Task: estimate the r²SCAN result for Fe3Ga3Mn2 (Cm, monoclinic).
Answer: site magnetic moment (max.) 3.52 μ_B, Js 0.00 T, spin polarization ratio at the Fermi energy (absolute value) 0.00 % and energy of the lowest non-ferromagnetic order relative to the ferromagnetic state -39 meV per magnetic atom

Q: What does r²SCAN give for brownmillerite-type GaMnO5Sr2?
A: The site magnetic moment (max.) is 3.14 μ_B, the Js is 0.00 T and the energy of the lowest non-ferromagnetic order relative to the ferromagnetic state is -54 meV per magnetic atom.
As measured, it has an ordered moment of 3.16 μB (for Mn, neutron powder diffraction).